Simulation summary

SrCuSn$_{2}$ (space group Cmcm) | r2SCAN, for the best-conducting or the mean polarisation | energy of the lowest-lying plasmon mode for the most conducting or the mean polarization: 12.06 eV
CaTiF$_{6}$ (calcium hexafluorotitanate) (space group R$\bar{3}$) | r2SCAN+rVV10 | average volume per atom: 14.2 Å^3/atom [lab value: CaTiF6 (R-3m): volume = 16.99 Å³/atom (diffraction)]
Cs3BaF5 (space group Amm2) | r²SCAN | total magnetic moment per atom: 0.00 μB per atom
SrCaInN (space group Cmcm) | r2SCAN+rVV10 | average volume per atom: 24.0 Å^3/atom
AgSb$_{2}$Se$_{3}$Cl (space group C2/m) | r2SCAN+rVV10 | theoretical E$_{g}$ (direct): 1.24 eV
CaZnPb (space group P6$_{3}$mc) | isotropic Eliashberg theory in PBEsol | T$_{c}$ (isotropic Migdal–Eliashberg): 0.0 K
Ba$_{3}$Ni$_{4}$P$_{4}$H$_{2}$ (space group P4/mmm) | r²SCAN | average volume per atom: 18.5 Å^3/atom
LuReC$_{2}$ (space group P6$_{3}$/mmc) | r²SCAN | volumetric mass density: 13.93 g/cm^3 | ΔE vs. competing phases: 91 meV per atom | E$_{coh}$ per atom: 7.09 eV per atom | density of states at the Fermi level: 0.07 per eV per atom
ArBiCl$_{3}$ (space group R3m) | r2SCAN+rVV10 | total magnetic moment per atom: 0.00 μB per atom
Nb2BN (space group Cmcm) | r²SCAN | total solar absorptance of a smooth, flat surface: 44 % | plasmonic figure of merit −ε′/ε″ at 532 nm: 0.00 | spectral reflectance at 532 nm: 46 % | T$_{vis}$ (daylight, 10 nm thick film): 25 % | difference in %R between polarizations (λ = 532 nm): 13 points | second-largest principal plasma energy ħω_p as a fraction of the largest: 0.86
TiFeP (space group Pnma) | GGA-PBE | volumetric mass density: 6.08 g/cm^3 | ΔE vs. competing phases: -103 meV per atom | E$_{coh}$ per atom: 5.64 eV per atom | density of states at the Fermi level: 0.91 per eV per atom
Li$_{4}$CaBi$_{2}$ (space group R$\bar{3}$m) | Boltzmann transport at a constant relaxation time (r2SCAN's bands fitted to HSE06's, with spin-orbit coupling) | Seebeck coefficient at 600 K and an electron concentration of 10²⁰ cm⁻³ in the constant relaxation time approximation: -209 μV/K | hole conductivity effective mass m*$_{c}$ (p = 10²⁰ cm⁻³, T = 600 K): 0.35 m_0 | S (p-type, 10²⁰ cm⁻³, 600 K, constant τ): 120 μV/K | thermoelectric power factor (PF) anisotropy ratio, best/worst axis, with electron doping optimized for the best axis (T = 600 K): 2.1 | best-to-worst-axis S²σ ratio at 600 K, at the hole concentration that maximizes the best-axis S²σ: 1.1 | N$_{v}$*K* for electrons (n = 10²⁰ cm⁻³, T = 600 K): 5.3